Calculated properties

FeO(OH)2 [P1, no. 1] was studied in r2SCAN+U, where its density ρ equals 3.70 g/cm^3 and its signed distance to the hull of all other phases (positive above) equals 169 meV/atom.
Li3CrH6 [R-3] was studied in r2SCAN, where its maximum magnetic moment on an individual atom equals 2.10 Bohr magnetons, its saturation magnetization equals 0.00 T and its energy of the lowest non-ferromagnetic order relative to the ferromagnetic state equals -6 meV per magnetic atom.
Si3H(NH2)NCl7 [P1, no. 1] was studied in r2SCAN+D4, where its strongest IR peak position equals 882 cm⁻¹, its integrated intensity of the strongest infrared band equals 980 km/mol per formula unit, its total IR intensity per unit volume equals 16.07 km/mol per Å³, its relative contribution of the strongest band to the total infrared intensity equals 18 % and its ω_max(Γ) without LO-TO splitting equals 3648 cm⁻¹.
Within r2SCAN, Gd2Pd11Tl3 [Pmmm, no. 47] is found to have a mean atomic volume of 17.5 Å3/atom.
BaAg2S2 [P-3m1, no. 164] was studied in HSEsol, where its net magnetic moment μ equals 0.00 μ_B/atom.
FeCrO3 [R3c, no. 161] was studied in r2SCAN+U, where its maximum magnetic moment on an individual atom equals 3.89 Bohr magnetons, its saturation magnetization equals 0.00 T and its energy of the lowest non-ferromagnetic order relative to the ferromagnetic state equals -140 meV per magnetic atom.
Within r2SCAN, AgCdSi3As5 [P1] is found to have a density ρ of 4.92 g/cm^3, a signed distance to the hull of all other phases (positive above) of 56 meV/atom and a crystal binding energy relative to isolated atoms of 3.31 eV atom⁻¹.
Within r2SCAN, Ba2CuOsO6 [I4/mmm, no. 139] is found to have a net magnetic moment μ of 0.26 μ_B/atom.
Hg2AsBr [Pmma, no. 51] was studied in HSE06+D3, where its mean atomic volume equals 29.9 Å3/atom.
RbBiF6 [R-3] was studied in PBE, where its mean atomic volume equals 19.2 Å3/atom. Experiment gives RbBiF6 (R-3) a volume of 16.93 Å³/atom (diffraction).
Rb2TlGaF6 [P21/c] (no spin) was studied in r2SCAN, where its formation energy equals -2.81 eV atom⁻¹.
Sc2InAl [Fm-3m, no. 225] was studied in r2SCAN, where its formation energy equals -0.46 eV atom⁻¹.
Within r2SCAN, Re3B [Cmcm] is found to have a density ρ of 19.20 g/cm^3, a crystal binding energy relative to isolated atoms of 7.43 eV atom⁻¹ and a DOS at E_F of 0.54 per eV per atom. In the lab, it shows a density of 19.36 g/cm³ (orthorhombic, theoretical density from lattice).
Within r2SCAN, potassium metaphosphate [Pnma, no. 62] is found to have a calculated smallest valence-to-conduction band separation at the same k-point of 5.69 eV.
Li2PtSb [F-43m] was studied in r2SCAN, where its density ρ equals 8.75 g/cm^3, its crystal binding energy relative to isolated atoms equals 3.58 eV atom⁻¹ and its DOS at E_F equals 0.30 per eV per atom.
Within r2SCAN, Ti4B4O [Pmmm, no. 47] (spin-unpolarized) is found to have a shear modulus of 168 GPa and a Young's modulus (Y) of 408 GPa.
Within r2SCAN, Co4Si3B [R3, no. 146] is found to have a density ρ of 6.88 g/cm^3, a crystal binding energy relative to isolated atoms of 5.20 eV atom⁻¹ and a DOS at E_F of 0.289 per eV per atom.
Within r2SCAN, BaLaCu2O5 [P4/mmm, no. 123] is found to have a calculated E_gap of 0.00 eV.
Within r2SCAN+rVV10, bismuth manganese trioxide [C2/c, no. 15] is found to have a net magnetic moment μ of 0.80 μ_B/atom. When BiMnO3 (C2/c) is measured, the saturation moment per atom is 0.72 μB (monoclinic distorted perovskite, ceramic, 5 K, magnetometry).
WMo2Se6 [Cmcm, no. 63] was studied in r2SCAN+D4, where its density ρ equals 7.53 g/cm^3 and its signed distance to the hull of all other phases (positive above) equals -2 meV/atom.
As4OS5 [Cm, no. 8] was studied in r2SCAN+D4, where its density ρ equals 3.12 g/cm^3 and its signed distance to the hull of all other phases (positive above) equals 137 meV/atom.
Within HSEsol, K2BrCl [R3m, no. 160] is found to have a calculated smallest valence-to-conduction band separation at the same k-point of 5.47 eV, a density ρ of 2.45 g/cm^3 and a signed distance to the hull of all other phases (positive above) of 19 meV/atom.
cubic cesium strontium chloride [Pm-3m, no. 221] was studied in r2SCAN0, where its formation energy equals -2.66 eV atom⁻¹.
LaAuZn4Si2 [P4/mmm, no. 123] was studied in r2SCAN, where its mean atomic volume equals 18.3 Å3/atom.
Within HSE06, Mn4CrS5 [I-4, no. 82] is found to have a calculated E_gap of 2.04 eV.
Within the learned potential PET-MAD, at its own relaxed structure and not DFT's, NaPd4B4 [I4/m] is found to have a volume V from ML-potential-only geometry optimization of 12.86 Å3/atom, a formation energy from geometry optimization with a machine learning interatomic potential alone of -0.057 eV atom⁻¹ and a MLIP hull distance at the MLIP-optimized geometry of 194 meV/atom.
Within HSE06, RaBaHf2O6 [P4/mmm, no. 123] is found to have a calculated smallest valence-to-conduction band separation at the same k-point of 5.31 eV.
Within r2SCAN, ZrIr2Cu [Pmmn, no. 59] is found to have a formation energy of -0.48 eV atom⁻¹.
Within PBE, Sc2MgZn2 [P4/mbm, no. 127] is found to have a mean atomic volume of 19.9 Å3/atom.
Mn2TeO6 [P42/mnm] was studied in PBE, where its density ρ equals 5.66 g/cm^3, its signed distance to the hull of all other phases (positive above) equals 77 meV/atom and its crystal binding energy relative to isolated atoms equals 4.59 eV atom⁻¹. Experimentally, it has a density of 5.69 g/cm³ (trirutile, powder, 293 K, pycnometry).
AsTeCl [P-3m1] was studied in HSE06, where its calculated smallest valence-to-conduction band separation at the same k-point equals 1.98 eV.
Within r2SCAN+rVV10, Mg5O3(TeO3)2 [R32, no. 155] is found to have a net magnetic moment μ of 0.00 μ_B/atom.